[GGA-PBEsol] HInO₂ in Pmn2₁, no. 31: cell volume per atom = 9.9 Å³/atom; vs experimental value: volume 9.80 Å³/atom (diffraction)
[rVV10] TaWO₄ in P6̄m2, no. 187, (0001)-plane biaxial strain: -0.75%: cell volume per atom = 12.0 Å³/atom
[r2SCAN+rVV10] rhombohedral BiAlO3 in R3c, at 2.5 GPa: cell volume per atom = 10.8 Å³/atom
[r²SCAN] zinc blende CuBr: cell volume per atom = 22.6 Å³/atom; vs experimental value: volume 23.09 Å³/atom (diffraction)
[SevenNet-l3i5 (machine-learned potential)] In5AlN6 in Cm, at 7.5 GPa: cell volume per atom = 14.4 Å³/atom
[PET-MAD-S 1.6 (machine-learned potential)] Sb7GaAs8 in Pm: cell volume per atom = 25.6 Å³/atom
[rigid-ion Morse (force field)] Ba₂ZrTiO₆ in P4/mmm, no. 123, external pressure of 12 GPa: cell volume per atom = 13.0 Å³/atom
[PET-OMAD-S (machine-learned potential)] PtAgPb in Imma, no. 74 (remark: doubtful: it relaxed to a cell whose proportions differ from the given one's by over 8%): cell volume per atom = 19.7 Å³/atom
[AM05] NaFeO₂ in C2/m, no. 12: cell volume per atom = 10.5 Å³/atom; vs experimental value: NaFeO2 (Pna21): volume 13.60 Å³/atom (diffraction)
[Stillinger-Weber (force field)] HgZnSeTe in R3m: cell volume per atom = 27.7 Å³/atom
[GGA-PBE] BaPbTi₂O₆ in Pmm2, no. 25 (remark: doubtful: it relaxed to a cell whose proportions differ from the given one's by over 8%): cell volume per atom = 14.0 Å³/atom
[LDA] ScTlS₂ in P6₃/mmc, no. 194, (101̄0)-plane biaxial strain: +2%: cell volume per atom = 21.9 Å³/atom
[MACE-MPA-0+D3(BJ) (machine-learned potential)] AgNbS₃ in R3c, no. 161, +3.6% strain applied along the [11̄00] axis: cell volume per atom = 19.9 Å³/atom
[GGA-PBEsol] CdSnPAs in R3m, no. 160, -0.8% strain applied along the [0001] axis: cell volume per atom = 26.7 Å³/atom
[PET-MAD-S 1.6 (machine-learned potential)] ZnB₄Sn in Pmmm, no. 47 (remark: doubtful: it relaxed to a cell whose proportions differ from the given one's by over 8%): cell volume per atom = 10.9 Å³/atom
[PET-OMAD-S (machine-learned potential)] ordered Ge₀.₅Si₀.₅O₂ in P2₁/c, no. 14: cell volume per atom = 8.6 Å³/atom